Computed values

Zr2CN (space group P4/mmm) was studied in DFT (LDA), where its mean atomic volume equals 12 Å³ per atom.

In the lab, Co (Fm-3m) shows a volume of 11.13 Å³/atom (diffraction). Within PW91, Co (space group Fm-3m) is found to have a mean atomic volume of 11 Å³ per atom.

Cd4S2SeTe (space group P3m1) (P3m1 order with 30% unlike pairs) was studied in Stillinger-Weber (force field), where its mean atomic volume equals 28 Å³ per atom.

Measurements on CaO (Fm-3m) find a volume of 13.94 Å³/atom (298 K, diffraction). Within r2SCAN+D3(BJ), CaO is found to have a mean atomic volume of 14 Å³ per atom.